Calculated properties

Formula & Space group & System & Method & Remark & Result & measured \\
\hline
ordered SnSTe$_{0.5}$Se$_{0.5}$ & #156 & superlattice, 1/1 stacking & PBE+D3(BJ) & - & density ρ 5.559 g/cm³; mean nearest-neighbour (NN) spacing 2.693 Å; a 3.798 Å; c 12.15 Å; mean interatomic distance between selenium and its 3 nearest neighbouring atoms 2.712 Å; mean interatomic distance between tellurium and its 3 nearest neighbouring atoms 2.918 Å & - \\
Cs$_4$PdPtC$_4$ & #164 & superlattice, 1/1 stacking & r²SCAN & - & CBM effective mass 0.41 mₑ & - \\
ordered K$_{0.5}$Na$_{0.5}$HO & #6 & - & PBEsol & doubtful & hole effective mass (harmonic mean over directions) 1.595 mₑ & - \\
MoSe2 & - & sheet, two layers, turned 180°, Se over Mo & PBE+D3(BJ) & - & IP 5.05 eV & - \\
SiGeC6 & P-4m2 & 1 + 1 superlattice & r²SCAN & - & CBM effective mass 0.46 mₑ & - \\
PbBr2 & - & sheet & rev-vdW-DF2 & - & a 4.389 Å; mean nearest-neighbour (NN) spacing 3.057 Å; distance between the outermost atomic planes 3.419 Å & - \\
MoS$_2$ & - & 2D form, 180°-twisted bilayer, S-on-S stacking & HSE06 & - & IP 6.14 eV & - \\
MoTe$_2$ & - & 2D form, 180°-twisted bilayer, Te-on-Te stacking & CHGNet 0.3.0+D3(BJ) (machine-learned potential) & - & bilayer binding energy 0.466 J m-2 & - \\
WN & #194 & - & PET-OMat-S (machine-learned potential) & - & formation energy from the elements -0.28 eV atom⁻¹ & WN (phase not stated): formation enthalpy -24 kJ/mol \\
MnBi2Te4 & - & sheet, two layers, parallel, Te over a deeper Te & PBE+D3(BJ) & - & magnetization M 0.71 Bohr magnetons per atom & - \\
ZrC & #194 & - & optB88-vdW & - & volume 13.2 Å³ per atom & ZrC (Fm-3m): volume 12.98 Å³/atom (298 K, diffraction) \\
HfSn3Se8 & R-3m & - & PBEsol & - & formation energy from the elements -0.54 eV atom⁻¹ & - \\
C15 HfNi2 & Fd-3m & - & MACE-MPA-0 (machine-learned potential) & - & formation energy from the elements -0.48 eV atom⁻¹ & - \\
LiAuB$_2$C$_2$ & #164 & - & LDA & - & DOS within ~0.4 eV of E$_F$ 0.263 states/eV per atom & - \\
FeCoPtNi & P4/mmm & - & PBE & - & DOS within ~0.4 eV of E$_F$ 0.821 states/eV per atom; spin polarization P close to the Fermi level -41.74 %; largest local spin magnetic moment μ$_{spin}$ 2.877 μB & - \\
WSeTe & - & 2D form, bilayer, parallel stacking, Te over Se & r²SCAN+rVV10 & doubtful & electron affinity (EA) 4.63 eV & - \\
ordered Na$_{0.5}$Li$_{0.5}$NbO$_3$ & #146 & superlattice, 1/1 stacking & PBE & - & calculated bandgap energy 3.27 eV & - \\
PbCl$_2$ & - & 2D form, bilayer, parallel stacking, Cl over Pb & r²SCAN & - & IP 7.61 eV & - \\
ordered Sn$_{0.5}$Ge$_{0.5}$ & #166 & - & PBE & - & volume 30.3 Å³ per atom & - \\
Cs$_2$CdPbF$_6$ & #225 & superlattice, 1/1 stacking & PW91 & - & calculated bandgap energy 3.69 eV & - \\
GaS & - & 2D form, parallel bilayer, S-on-S stacking & PBE+D3(BJ) & - & IP 6.10 eV & - \\
WS2 & - & sheet, two layers, parallel, S over S & LDA & - & bilayer binding energy 0.077 J m-2 & - \\
alpha-FeSO$_4$ & #63 & - & TPSS & - & largest local spin magnetic moment μ$_{spin}$ 3.626 μB & ordered moment 4.1 μB (CrVO4 type, for Fe) \\
alpha-Zr & P63/mmc & - & revPBE & - & DOS within ~0.4 eV of E$_F$ 1.126 states/eV per atom & - \\
NaLiTeSe & P3m1 & 4 + 4 superlattice & HSE03 & - & calculated bandgap energy 0.50 eV & - \\
GeSb$_2$S$_4$ & - & 2D form, parallel bilayer, S-on-S stacking & rev-vdW-DF2 & - & bilayer binding energy 0.200 J m-2 & - \\
TiWAl2Co2 & Imm2 & 1 + 1 superlattice & PBEsol & doubtful: it includes the strain energy of another functional's geometry & formation energy from the elements -0.31 eV atom⁻¹ & - \\
ordered In$_{0.5}$Ga$_{0.5}$Se$_{0.5}$S$_{0.5}$ & #4 & superlattice, 2/2 stacking & PET-OMAD-S (machine-learned potential) & - & volume 22.6 Å³ per atom & - \\
tetragonal BaNi$_2$As$_2$ & - & - & r²SCAN & - & DOS within ~0.4 eV of E$_F$ 0.712 states/eV per atom & - \\
ZrSSe & #24 & - & LDA & - & hole effective mass (harmonic mean over directions) 1.275 mₑ & - \\
NaAgAuAs & Amm2 & 1 + 1 superlattice & r²SCAN & doubtful: it includes the strain energy of another functional's geometry & formation energy from the elements -0.26 eV atom⁻¹ & - \\
SnSb & P6/mmm & 3 + 3 superlattice & r²SCAN & - & volume 28.1 Å³ per atom & SnSb (Fm-3m): volume 28.79 Å³/atom (diffraction) \\